First-principles data

GeSi3 (P3m1), +2% biaxial strain in the (10-10) plane, other dimensions held by LDA => energy relative to the unstrained cell 11.20 meV/atom, mean in-plane stress, positive in tension 4.278 GPa
cubic SnAsF (F-43m, no. 216) by PBEsol => volume 19.2 Å³/atom
tetragonal YTaAg3Ga3 (P-4m2, no. 115), ε_biax = +1.5% in the (110) plane by r²SCAN => lattice constant a 4.342 Å, lattice constant c 7.938 Å, density 8.911 g/cm³, mean distance to the nearest neighbour 2.856 Å, shortest distance from Y to its first shell of neighbours 3.024 Å, longest distance from Y to its first shell of neighbours 3.127 Å
YScGaN3 (Imm2), -1.5% biaxial strain in the (001) plane by MACE-MPA-0+D3(BJ) (machine-learned potential) => energy relative to the unstrained cell 6.460 meV/atom, mean in-plane stress, positive in tension -6.013 GPa
cubic Mo3Ga (Pm-3n, no. 223), in the unit cell of Mn3Ga by PBEsol => density of states within about 0.2 eV of the Fermi level 0.240 states/eV per atom
rhombohedral Ga2AsSb (R3m, no. 160), in the unit cell of In2AsSb by PBE => bulk modulus 15 GPa
Ca2N (R-3m) by PBEsol => density of states within about 0.2 eV of the Fermi level 0.300 states/eV per atom, mean Fermi velocity 4.627 10⁵ m/s
hexagonal Nb3Co3GeSi2 (P-6, no. 174) by PBEsol => calculated band gap 0.00 eV
zinc-blende SiGe (F-43m, no. 216), ε_biax = +3.6% in the (110) plane by Tersoff (force field) (remark: without LO-TO splitting) => highest zone-center phonon 431 cm-1 [measured: Si0.5Ge0.5 (diamond-type random alloy, Fd-3m): highest zone-centre phonon 490 cm⁻¹ (film, 300 K, Raman scattering)]
TiSiC2 (P3m1), +2.4% biaxial strain in the (0001) plane by LDA => calculated band gap 1.15 eV
TaVMo2Se8, sheet by LDA => density of states within about 0.2 eV of the Fermi level 0.665 states/eV per atom, largest spin moment on one atom 0.000 μB
rhombohedral VAlO3 (R32, no. 155), uniaxial [11-20] strain of +3% by PBEsol => lattice constant a 4.917 Å, lattice constant c 13.09 Å, density 4.489 g/cm³, mean distance to the nearest neighbour 1.914 Å, shortest distance from V to its first shell of neighbours 1.952 Å, longest distance from V to its first shell of neighbours 2.083 Å
TiGeSi (F222) by PET-OMat-S (machine-learned potential) => formation energy -0.46 eV/atom
tetragonal silver thiogallate by LDA => volume 20.5 Å³/atom [measured: volume 21.15 Å³/atom (diffraction)]
monoclinic sodium hydroxide (P2_1/m, no. 11), under biaxial strain of +2.25% in the (010) plane, other dimensions fixed by CHGNet 0.3.0 (machine-learned potential) (remark: doubtful) => energy relative to the unstrained cell 1.529 meV/atom, mean in-plane stress, positive in tension 0.900 GPa
MnHgS2 (P-4m2) by RPBE (remark: not the ground state) => volume 25.4 Å³/atom
hexagonal CaInGe (P-62m, no. 189) by PET-OMAD-S (machine-learned potential) (remark: without LO-TO splitting) => highest zone-center phonon 190 cm-1
cubic Ni2GeO4 (nickel germanate) (Fd-3m, no. 227), ε_biax = -0.8% in the (001) plane by PBEsol (remark: doubtful) => electron effective mass 0.72 m_e
wurtzite zinc sulphide, under +2.4% shear between [11-20] and [1-100] by Stillinger-Weber (force field) (remark: without LO-TO splitting) => highest zone-center phonon 473 cm-1 [measured: unstrained ZnS (F-43m): highest zone-centre phonon 278 cm⁻¹ (at 16 K, by Raman scattering)]
monoclinic HfZr3Si2Ge2 (Pm, no. 6) by optB88-vdW => formation energy -0.75 eV/atom
spinel tin(IV) nitride, at a pressure of 3 GPa by HSE06@PBE => calculated smallest direct gap 1.715 eV [measured: Sn3N4 (γ, spinel, Fd-3m) at ambient pressure: band gap 1.6 eV (direct, approximate)]
tetragonal In5P2As2Sb (I-4m2, no. 119) by PET-OMAD-S+D3(BJ) (machine-learned potential) => elastic constant C44 33.92 GPa, Poisson's ratio (Hill average) 0.319, Vickers hardness (empirical estimate) 3.702 GPa, longitudinal speed of sound in a polycrystal 4.088 km/s, transverse speed of sound in a polycrystal 2.109 km/s, elastic Debye temperature 233.4 K
cubic Li2TaNbO6 (Fm-3m, no. 225) by revTPSS => volume 12.3 Å³/atom
monoclinic Li5TaO5 (C2/m, no. 12), uniaxial ε_[100] = +1.6%, ε⊥ = 0 by PET-MAD-S 1.6 (machine-learned potential) => energy relative to the unstrained cell 1.341 meV/atom, uniaxial stress, positive in tension 2.740 GPa
orthorhombic MnFeCo2Ni4 (Pmm2, no. 25) by AM05 => density of states within about 0.2 eV of the Fermi level 1.121 states/eV per atom, spin polarisation near the Fermi level -1.72 %, largest spin moment on one atom 2.762 μB
tetragonal Cu2GaAlTe4 (I-4, no. 82), uniaxial [100] strain of -1.2% by PBE => lattice constant c 12.20 Å, density 5.419 g/cm³, mean distance to the nearest neighbour 2.614 Å, shortest distance from Cu to its first shell of neighbours 2.595 Å, longest distance from Cu to its first shell of neighbours 2.596 Å, mean transverse strain 0.429 %
monoclinic YScAl2N4 (P2/m, no. 10) by PBEsol0 => calculated band gap 2.32 eV
Gd5Mn2C6 (R-3m) by PBE+U => largest spin moment on one atom 7.050 μB
silicon-II by PBE => density of states within about 0.2 eV of the Fermi level 0.356 states/eV per atom, mean Fermi velocity 12.76 10⁵ m/s
cooperite (platinum monosulfide), ε_biax = +1.5% in the (001) plane by PBE => energy relative to the unstrained cell 3.996 meV/atom, mean in-plane stress, positive in tension 2.279 GPa
AuCuSn2 (P-31m) by PBEsol => volume 20.5 Å³/atom
cubic GaSn3 (Fm-3m, no. 225), in the unit cell of GaPb3 by LDA => calculated band gap 0.00 eV